DFT results

When rhombohedral AgCsS4Sc2 (space group R-3m) is calculated with r2SCAN+rVV10, the V/N is 22.2 Å³ per atom. We ran HSE06 hybrid DFT on LiGdO2 (space group P21/c) and found that its V/N is 11.5 Å³ per atom. We ran r2SCAN meta-GGA on tetragonal Cd6Cs2O7 (space group P4_2/mnm) and found that its V/N is 16.8 Å³ per atom. When trigonal BF4IMg (space group P3) is calculated with r2SCAN meta-GGA, the V/N is 18.7 Å³ per atom. When monoclinic Be2CaF6 (space group C2/c) is calculated with DFT (PBE), the V/N is 13.7 Å³ per atom. When monoclinic LuO5PSr (space group C2/c) is calculated with r2SCAN+rVV10, the V/N is 13.8 Å³ per atom. We ran r2SCAN meta-GGA on tetragonal F6K2MgPd (space group P4/mmm) and found that its V/N is 14.2 Å³ per atom. When tetragonal Cs4F11Fe2Rb3 (space group I4/mmm) is calculated with r2SCAN+U, the V/N is 20.6 Å³ per atom. When trigonal AuCd (space group P-31m) is calculated with r2SCAN meta-GGA, the V/N is 19.9 Å³ per atom. In experiments on AuCd (Pm-3m), the volume is 18.30 Å³/atom (diffraction). When tetragonal Ag2BaTe2 (space group I4/mmm) is calculated with r2SCAN meta-GGA, the V/N is 29.6 Å³ per atom. When LiMn5O6 (space group C222) is calculated with r2SCAN+U, the V/N is 12.2 Å³ per atom. When stannite-type CdCu2SiTe4 is calculated with r2SCAN meta-GGA, the V/N is 28.0 Å³ per atom. When Nb2V4ZnAl (space group Pmmm) is calculated with r2SCAN meta-GGA, the V/N is 15.4 Å³ per atom. We ran r2SCAN+rVV10 on Cs2MgI2Cl4 (space group P4/mmm) and found that its V/N is 38.0 Å³ per atom. When CuAlS2 (space group P63mc) is calculated with r2SCAN meta-GGA, the V/N is 16.4 Å³ per atom. In experiments on CuAlS2 (I-42d), the volume is 18.57 Å³/atom (diffraction). When orthorhombic CuGa2YZr2 (space group Cmcm) is calculated with r2SCAN meta-GGA, the V/N is 20.1 Å³ per atom. We ran r2SCAN meta-GGA on cubic GaIr2Mn (space group Fm-3m) and found that its V/N is 13.9 Å³ per atom. We ran r2SCAN+rVV10 on Pb2OI2 (space group C2/m) and found that its V/N is 30.7 Å³ per atom. We ran r2SCAN+rVV10 on Tl2CN2 (space group C2/m) and found that its V/N is 19.9 Å³ per atom. When wurtzite-stannite Cu2MgSe4Si is calculated with r2SCAN+rVV10, the V/N is 21.7 Å³ per atom. Experiment gives it a volume of 21.98 Å³/atom (293 K, diffraction). When tetragonal Cl5K2Pd (space group P4/mmm) is calculated with HSEsol, the V/N is 28.2 Å³ per atom. We ran r2SCAN meta-GGA on monoclinic EuLi4N4Nb (space group P2/m) and found that its V/N is 10.5 Å³ per atom. When Pb2AlOsO6 (space group R-3) is calculated with r2SCAN meta-GGA, the V/N is 11.8 Å³ per atom. When NaLi3GeO4 (space group P21/m) is calculated with DFT (PBE), the V/N is 10.7 Å³ per atom. As measured, NaLi3GeO4 (I41/a) has a volume of 10.90 Å³/atom (293 K, diffraction). We ran DFT (PBE) on rhombohedral C2TaY (space group R-3m) and found that its V/N is 13.2 Å³ per atom. We ran r2SCAN meta-GGA on tetragonal H2NiOSr (space group P4/mmm) and found that its V/N is 10.3 Å³ per atom. We ran r2SCAN meta-GGA on orthorhombic AuCsTe (space group Pmma) and found that its V/N is 41.0 Å³ per atom. In the lab, AuCsTe (Pmma) shows a volume of 39.55 Å³/atom (diffraction). When monoclinic LiMoO2 (space group C2/m) is calculated with r2SCAN+U, the V/N is 10.2 Å³ per atom. We ran r2SCAN meta-GGA on hexagonal AuBa2Bi3Ca3 (space group P6_3/mcm) (without spin polarization) and found that its V/N is 34.9 Å³ per atom. When orthorhombic FeO6Pa2 (space group Immm) is calculated with r2SCAN+U, the V/N is 12.4 Å³ per atom. We ran r2SCAN meta-GGA on Pd2CuSn (space group Pmmn) and found that its V/N is 15.3 Å³ per atom. When hexagonal CaF6Th (space group P-6m2) is calculated with HSE06 hybrid DFT, the V/N is 13.1 Å³ per atom.